When SnHfSiO₆ in P2 (+1.5% [010] uniaxial strain) is calculated with DFT (PBEsol), the me* is 0.82 mₑ.
We ran DFT (PBEsol) on tetragonal MoO₂ and found that its near-Fermi-level density of states (DOS, window half-width ≈ 0.2 eV) is 0.535 states/eV per atom, its spin polarization ratio near the Fermi energy is 31.56 % and its largest atomic spin magnetic moment is 1.651 Bohr magnetons.
We ran DFT (r2SCAN) on MoWS2Se2 in P-6m2 and found that its me* is 0.50 mₑ.
We ran SevenNet-0 (machine-learned potential) on Cd6S4SeTe in P3m1 and found that its formation enthalpy is -0.59 eV/atom.
We ran DFT (PBE) on HfSiC₂ in P6₃mc and found that its me* is 0.34 mₑ.
When TiVSi₄ in F222 (-1.2% biaxial strain parallel to (100)) is calculated with DFT (PBE), the near-Fermi-level density of states (DOS, window half-width ≈ 0.2 eV) is 0.316 states/eV per atom, the ΔE vs. the undeformed cell is 4.975 meV atom⁻¹ and the average of the two in-plane principal stresses (tension taken as positive) is -4.986 GPa.
Experimentally, unstrained ZnS (β, F-43m) has a static permittivity of 8.3. We ran DFT (PBEsol) on hexagonal ZnS (-1% [11-20] uniaxial strain) and found that its static dielectric constant ε0 is 8.8.
We ran DFT (PBEsol) on ordered MnS₀.₅Te₀.₅ in Pm (-0.75% [100] uniaxial strain) and found that its unit-cell edge length b is 4.052 angstrom, its c-axis lattice parameter is 6.822 angstrom, its mass density is 5.157 g/cm3, its average nearest-neighbor distance ⟨dNN⟩ is 2.368 angstrom, its minimum first-shell distance around Mn is 2.268 angstrom and its distance from manganese to the furthest atom in its first coordination sphere is 2.310 angstrom.
As measured, Mg0.5Zn0.5O (alloy, P63mc) has a band gap of 4.5 eV (film). We ran PBE+D3(BJ)-ATM on ordered Mg₀.₅Zn₀.₅O in P-4m2 and found that its calculated minimum direct band gap is 1.967 eV.
We ran rSCAN on HfNiSi in F-43m (remark: without LO-TO splitting) and found that its top zone-centre optical mode is 317 cm-1.
When pyrochlore Cd₂Ta₂O₇ (+2.25% [001]/[110] shear strain) is calculated with DFT (PBEsol), the ΔE vs. the undeformed cell is 1.853 meV atom⁻¹ and the shear stress component is 2.073 GPa.
We ran hybrid DFT (HSE06) on an isolated sheet of ordered Mo₀.₅W₀.₅Se₂ (remark: doubtful: the k-points may have missed a band edge, or a crossing of bands) and found that its calculated energy gap is 0.33 eV.
Experiment gives BiSbO4 (C2/c) at ambient pressure a highest zone-centre phonon of 783 cm⁻¹ (powder, Raman). We ran DFT (r2SCAN) on BiSbO4 in Cmmm (at 12 GPa) (remark: without LO-TO splitting) and found that its top zone-centre optical mode is 784 cm-1.
We ran PET-OMAD-S+D3(BJ) (machine-learned potential) on ordered GaP₀.₄As₀.₄Sb₀.₂ in I-4m2 and found that its formation enthalpy is -0.25 eV/atom.
When ordered Ta₀.₅Nb₀.₅Rh₃ in P4/mmm is calculated with PET-OMat-S (machine-learned potential), the VRH shear modulus G is 142.2 GPa, the Young's modulus (Voigt–Reuss–Hill average) is 357.6 GPa, the elastic tensor component C11 is 379.7 GPa, the elastic tensor component C12 is 179.8 GPa, the elastic tensor component C13 is 179.8 GPa and the elastic tensor component C33 is 378.6 GPa.
We ran PBEsol+SOC on rock-salt YTe in Fm-3m and found that its near-Fermi-level density of states (DOS, window half-width ≈ 0.2 eV) is 0.589 states/eV per atom and its mean Fermi velocity ⟨vF⟩ is 7.751 10⁵ m/s.
We ran DFT (PBEsol) on Ni₂AgSn in Fm-3m and found that its lowest q = 0 optical phonon frequency ν_opt (minus sign if imaginary) is 148.7 cm-1.
When Ga₃P₂As in Cm (Imm2 ordering) is calculated with DFT (r2SCAN) (remark: doubtful: it includes the strain energy of another functional's geometry), the relative energy E_rel (reference: Cm ordering) is -1.699 meV atom⁻¹.
When double perovskite Ba₂ZnMoO₆ is calculated with DFT (r2SCAN), the V/N is 13.4 Å³/atom.
When a sheet of GaSe (+1% biaxial strain in its plane) is calculated with DFT (r2SCAN), the ionization potential (IP) is 6.00 eV.
We ran DFT (PBE) on Mg3PbF8 in Pm-3m and found that its me* is 0.78 mₑ.
When Li₃Te₄TaO₁₂ in P1 is calculated with hybrid DFT (HSE06), the calculated minimum direct band gap is 4.348 eV.
When Ga₂S₂Se in Imm2 (+2.4% biaxial strain parallel to (100)) is calculated with DFT (PBE), the V/N is 25.1 Å³/atom.
We ran PET-OMat-S (machine-learned potential) on AuHg in P6₃/mmc and found that its lowest q = 0 optical phonon frequency ν_opt (minus sign if imaginary) is 59.46 cm-1.